DFT results

Crystal & Space group & Case & Theory & Remark & Result & measured \\
\hline
rhombohedral PbZnSeTe & R3m & v_Se⁰, 28-atom cell & PBE+D3(BJ) & - & mean outward shift of the defect site's first shell of neighbours -0.542 Å; largest shift of a host atom 1.504 Å & - \\
rutile GeO2 & P42/mnm & neutral Ge vacancy, 24-atom cell & r2SCAN meta-GGA & - & net spin moment of the cell 4 μB; largest spin moment on one atom 0.498 μB & - \\
2H-AgCoO₂ & P6₃/mmc & v_O⁰, 32-atom cell, from the pure elements & DFT (PBEsol) & - & formation energy 3.02 eV & - \\
Pb3Sn & - & (0001) film, about 11 Å thick & DFT (PBEsol) & - & density of states within about 0.2 eV of the Fermi level 0.548 states/eV per atom & - \\
rhombohedral Pb₅Sb(10-10) surface & R32 & 6.9 Å film & DFT (PBEsol) & doubtful & density of states within about 0.2 eV of the Fermi level 0.359 states/eV per atom & - \\
orthorhombic Sn₂SSe & Pmc2₁ & atomically thin sheet, 3 layers & PBE0@PBE & - & calculated band gap 1.85 eV & - \\
In2GaSb3 & P3m1 & - & PBE+D3(BJ) & doubtful & density of states within about 0.2 eV of the Fermi level 0.026 states/eV per atom & - \\
3R-TaS₂ & R3m & atomically thin sheet, 1 layer & revPBE & - & density of states within about 0.2 eV of the Fermi level 0.728 states/eV per atom & - \\
monoclinic HfZrCl₈ & P2 & - & GW (G0W0 from PBEsol) & - & calculated band gap 6.07 eV & - \\
B32 LiCd(1 1 1) surface & - & 11.5 Å film & DFT (PBEsol) & - & work function 3.85 eV & - \\
CuAl3 & C2/m & Sn substituting for Al (next to 9 Al and 3 Cu), 1 in 27 & SCAN & doubtful: it includes the strain energy of another functional's geometry & substitution energy 0.82 eV & - \\
C54 TiSi2 & Fddd & (001) surface, 8.5 Å film & DFT (PBEsol) & - & work function 3.77 eV & TiSi2 (Fddd): work function 3.95 eV \\
SiGe & C2/c & neutral Ge-on-Si antisite, 64-atom cell, Si-rich & r2SCAN meta-GGA & doubtful: it includes the strain energy of another functional's geometry & formation energy 0.00 eV & - \\
orthorhombic Cs₂SnBr₂I₄(1 1 0) surface & Imm2 & 20.6 Å film & HSE06@PBE & - & calculated band gap 1.40 eV & Cs2SnBr2I4 (alloy, Fm-3m): optical gap 1.4 eV (film, UV-vis-NIR absorption edge) \\
NbMo2 & Fmmm & - & DFT (PBEsol) & - & volume 15.9 Å³/atom & - \\
Mg2STe & P3m1 & (11-20) surface, 6.4 Å film & DFT (PBEsol) & - & electron affinity 3.14 eV & - \\